{"formula": "olivine iron silicon sulfide", "xc": "r²SCAN", "volume [Å³ per atom]": 18.2, "measured": "volume 18.54 Å³/atom (diffraction)"}
{"formula": "monoclinic yttrium oxide", "xc": "PBE0", "static dielectric constant": 20.1, "measured": "Y2O3 (Ia-3): static permittivity 15 (gate dielectric)"}
{"formula": "In3Te2", "sg": "R-3m", "case": "(01-15)-oriented surface", "xc": "r2SCAN+rVV10", "work function [eV]": 4.31}
{"formula": "ScAsO3", "sg": "Pnma", "case": "temperature: 300", "xc": "HSE", "lattice thermal conductivity in its best direction at 300 K by the Boltzmann equation in HSE06 [W/(m K)]": 7.11, "mean lattice thermal conductivity with one isotope of each element at 300 K by the Boltzmann equation in HSE06 [W/(m K)]": 6.26, "share of the heat-carrying phonons' scattering that is by four-phonon collisions at 300 K by the Boltzmann equation in HSE06 [%]": 3.4, "free path beyond which half of the heat is carried at 300 K by the Boltzmann equation in HSE06 [nm]": 25.5, "lattice thermal conductivity along a at 300 K by the Boltzmann equation in HSE06 [W/(m K)]": 6.02, "lattice thermal conductivity along b at 300 K by the Boltzmann equation in HSE06 [W/(m K)]": 7.11}
{"formula": "Mg4NiIn", "sg": "P4/mmm", "case": "(103)-oriented surface, without spin polarization", "xc": "r²SCAN", "work function [eV]": 3.75}
{"formula": "L12 Ni3Ge", "sg": "Pm-3m", "xc": "GGA-PBEsol", "density [g/cm³]": 9.43, "energy above competing phases [meV/atom]": -50, "states at Fermi level [per eV per atom]": 0.51}
{"formula": "BaMn6O12", "sg": "C2/m", "xc": "r²SCAN", "volume [Å³ per atom]": 11.0}
{"formula": "KLa2NbO6", "sg": "C2/m", "xc": "MPB, on r2SCAN with the gap of HSE06", "least pitch of two waveguides at 450 nm [nm]": 824}
{"formula": "MgHg2Se3", "sg": "Imm2", "xc": "strained cells' levels (r2SCAN, without spin-orbit coupling)", "holes' deformation potential [eV]": 1.6}
{"formula": "Ti8CN3", "sg": "C2/m", "xc": "r²SCAN", "formation energy [eV per atom]": -1.25}
{"formula": "CdIn2GeN4", "sg": "Pmn21", "xc": "HSE06+D3", "computed band gap [eV]": 1.56}
{"formula": "CrHf2O6", "sg": "P-1", "xc": "r2SCAN+U", "largest atomic moment [μB]": 1.87, "magnetisation [T]": 0.24, "lead of parallel spins over the best other order [meV per magnetic atom]": 1}
{"formula": "SrRh4Si3", "sg": "P21/m", "xc": "r²SCAN", "density [g/cm³]": 7.56, "energy above competing phases [meV/atom]": 99, "cohesive energy [eV/atom]": 5.53, "states at Fermi level [per eV per atom]": 0.33}
{"formula": "Hf4CN", "sg": "Imma", "case": "(211)-oriented surface", "xc": "r²SCAN", "surface energy [J/m²]": 2.27}
{"formula": "Ag2MgSiTe4", "sg": "I-42m", "xc": "Boltzmann equation in the hybrid HSE06", "share of the lattice thermal conductivity that is tunnelling between modes at 300 K by the Boltzmann equation in HSE06 [%]": 6.37, "ratio of the best direction's lattice thermal conductivity to the worst's at 300 K by the Boltzmann equation in HSE06": 1.30, "lattice thermal conductivity in its worst direction at 300 K by the Boltzmann equation in HSE06 [W/(m K)]": 1.17, "mean width of the phonons, as a share of their frequency, in HSE06 at 300 K [%]": 3.2, "mean lattice thermal conductivity at 300 K by the Boltzmann equation in HSE06 [W/(m K)]": 1.40}
{"formula": "YHfSn", "sg": "P4/nmm", "xc": "r²SCAN", "bulk modulus [GPa]": 82}
{"formula": "CaFe2O4-type calcium gallate", "xc": "r²SCAN", "electronic permittivity": 3.96}
{"formula": "Zr5Si2Bi", "sg": "I4/mcm", "xc": "r²SCAN", "root-mean-square Fermi velocity [10⁵ m/s]": 2.39, "plasma frequency along a [eV]": 2.30, "plasma frequency along b [eV]": 2.30, "plasma frequency along c [eV]": 2.64}
{"formula": "SrZnIn2Sn", "sg": "I4mm", "case": "(112)-oriented surface", "xc": "r²SCAN", "surface energy [J/m²]": 0.48}
{"formula": "AgZnGaS3", "sg": "I-42d", "xc": "HSE", "formation energy [eV per atom]": -0.73}
{"formula": "grattarolaite (Fe3O3(PO4))", "sg": "R3m", "xc": "r2SCAN+U", "free path beyond which half of the heat is carried at 300 K by the Boltzmann equation in r2SCAN+U [nm]": 18.3, "share of the heat-carrying phonons' scattering that is by four-phonon collisions at 300 K by the Boltzmann equation in r2SCAN+U [%]": 27.9}
{"formula": "IrSbSe4", "sg": "C2/m", "case": "(100)-oriented surface", "xc": "r2SCAN+rVV10", "surface energy [J/m²]": 0.16}
{"formula": "Ga4Te3S", "sg": "P63mc", "xc": "r2SCAN+rVV10", "shear modulus [GPa]": 17, "Young's modulus [GPa]": 43}
{"formula": "Mn3Cr(PO4)4", "sg": "Pm", "xc": "r2SCAN+U", "largest atomic moment [μB]": 3.30, "magnetisation [T]": 0.04, "lead of parallel spins over the best other order [meV per magnetic atom]": -8}